We ran SG4 on WPdSi₂ (P4/mmm) (remark: without LO-TO splitting) and found that its top zone-centre optical mode is 347 cm^-1. When Y₂GeS (I-42d) is calculated with DFT-r2SCAN (remark: without LO-TO splitting), the top zone-centre optical mode is 261 cm^-1. When Fe₃PtB₂ (Fmm2) is calculated with SevenNet-l3i5 (machine-learned potential) (remark: without LO-TO splitting), the top zone-centre optical mode is 465 cm^-1. When AgH (P6₃/mmc) is calculated with DFT-PBEsol (remark: without LO-TO splitting), the top zone-centre optical mode is 992 cm^-1. In experiments on unstrained PbTiO3 (tetragonal perovskite, P4mm), the highest zone-centre phonon is 626.8 cm⁻¹ (ceramic, 300 K, unpolarised Raman). We ran DFT-PBEsol on tetragonal PbTiO₃ (P4mm) ([110]–[001] shear strain: +1.5%) (remark: doubtful: it relaxed to a cell whose proportions differ from the given one's by over 8%; without LO-TO splitting) and found that its top zone-centre optical mode is 678 cm^-1. We ran MACE-MPA-0 (machine-learned potential) on CaCu₂GeSi (I4mm) (remark: without LO-TO splitting) and found that its top zone-centre optical mode is 321 cm^-1. We ran DFT-r2SCAN on CdHg₂SSe₂ (Cmc2₁) (remark: without LO-TO splitting) and found that its top zone-centre optical mode is 270 cm^-1. When VNbN₂ (Pmm2) is calculated with DFT-PBEsol (remark: without LO-TO splitting), the top zone-centre optical mode is 632 cm^-1. We ran DFT-r2SCAN on Ca₆Se₃O₂ (C2/m) (under biaxial strain of +1% in the (001) plane) (remark: without LO-TO splitting) and found that its top zone-centre optical mode is 304 cm^-1. When CaMnF₆ (R-3) (under biaxial strain of +0.5% in the (0001) plane) is calculated with DFT-HSE06 (remark: without LO-TO splitting), the top zone-centre optical mode is 654 cm^-1. We ran DFT-PBEsol on In3Ga2B2P7 (R3m) (remark: without LO-TO splitting) and found that its top zone-centre optical mode is 712 cm^-1. When MgScSe₂ (R-3m) is calculated with DFT-HSE06 (remark: without LO-TO splitting), the top zone-centre optical mode is 268 cm^-1. We ran MACE-MPA-0 (machine-learned potential) on Au9CdIn2 (P-3m1) (remark: without LO-TO splitting) and found that its top zone-centre optical mode is 126 cm^-1. We ran r²SCAN+D3(BJ) on RhScBr6 (C2) (remark: without LO-TO splitting) and found that its top zone-centre optical mode is 273 cm^-1. We ran DFT-PBEsol on Nb₂Si₃C₅ (R3m) (remark: without LO-TO splitting) and found that its top zone-centre optical mode is 829 cm^-1. We ran r²SCAN+D3(BJ) on PtPdTe₃S (P3m1) (remark: without LO-TO splitting) and found that its top zone-centre optical mode is 247 cm^-1. When Ta₃W₂V (P4/mmm) is calculated with SevenNet-l3i5 (machine-learned potential) (remark: without LO-TO splitting), the top zone-centre optical mode is 232 cm^-1. We ran DFT-PBEsol on Ga₃Al₂P₄Sb (R3m) (remark: without LO-TO splitting) and found that its top zone-centre optical mode is 437 cm^-1. When In₂AlGaS₄ (I-42m) is calculated with DFT-PBEsol (remark: without LO-TO splitting), the top zone-centre optical mode is 467 cm^-1. We ran PET-OMat-S (machine-learned potential) on FeNi4 (Immm) (remark: without LO-TO splitting) and found that its top zone-centre optical mode is 269 cm^-1. We ran DFT-r2SCAN on Ba2GeS4 (P21/m) (remark: without LO-TO splitting) and found that its top zone-centre optical mode is 406 cm^-1. We ran DFT-HSE06 on MoPt2-type VPt₂ (under biaxial strain of -1.5% in the (010) plane) (remark: without LO-TO splitting) and found that its top zone-centre optical mode is 242 cm^-1. We ran HSE06+D3(BJ) on In3GaTe4 (R3m) (remark: without LO-TO splitting) and found that its top zone-centre optical mode is 254 cm^-1. When GaSb₃N₃As (P3m1) is calculated with DFT-HSE06 (remark: doubtful: this method may have relaxed the cell to another structure than the given one; without LO-TO splitting), the top zone-centre optical mode is 636 cm^-1. When Zr₄GaC₂P (P-6m2) is calculated with DFT-PBEsol (remark: without LO-TO splitting), the top zone-centre optical mode is 538 cm^-1. When GeSnS₂ (C2/m) is calculated with PET-OMat-S (machine-learned potential) (remark: without LO-TO splitting), the top zone-centre optical mode is 233 cm^-1. When GaAlP2 (R-3m) (+3% biaxial strain in the (0001) plane, other dimensions held) is calculated with PET-OMAD-S (machine-learned potential) (remark: without LO-TO splitting), the top zone-centre optical mode is 429 cm^-1. We ran PET-OMat-S (machine-learned potential) on Ga₃AlN₂P₂ (P3m1) (remark: without LO-TO splitting) and found that its top zone-centre optical mode is 668 cm^-1. When Pd₃Al (P6₃/mmc) is calculated with EAM (force field) (remark: without LO-TO splitting), the top zone-centre optical mode is 287 cm^-1. We ran DFT-PBEsol on ZrIrGa₅ (P4/mmm) (remark: without LO-TO splitting) and found that its top zone-centre optical mode is 253 cm^-1. When Mg₃Cu₂In (P4/mmm) is calculated with DFT-r2SCAN (remark: doubtful: the k-mesh, or the interpolation on it, may be too coarse; without LO-TO splitting), the top zone-centre optical mode is 262 cm^-1. When rock-salt YN (Fm-3m) (+2.4% shear strain between [001] and [110]) is calculated with DFT-PBEsol (remark: without LO-TO splitting), the top zone-centre optical mode is 199 cm^-1.